Calculated properties

Compound & Symmetry & experiment & Method & Result \\
\hline
BaAl2Te2Se2 & Cccm & - & r²SCAN & bulk modulus B 26 GPa \\
Ca4YSe5 & R-3m & - & r²SCAN & magnetization M 0.00 μ_B/atom \\
Ba2TaO4 & I4/mmm & - & r²SCAN & magnetization M 0.00 μ_B/atom \\
Hf5CuBi3(11-20) surface & P63/mcm & - & r²SCAN & vacuum work function 4.02 eV \\
potassium gallium hydride & Pnma & volume = 15.26 Å³/atom (diffraction) & r²SCAN & average volume per atom 14.8 Å3/atom \\
hexagonal rhodium monoboride & - & - & r²SCAN & magnetization M 0.00 μ_B/atom \\
AsS2 & P21 & - & r2SCAN+rVV10 & bulk modulus B 18 GPa \\
TaOs3 & Pm-3m & - & the RPA on the bulk modulus (on r2SCAN's orbitals) & bulk modulus in the random-phase approximation 356 GPa \\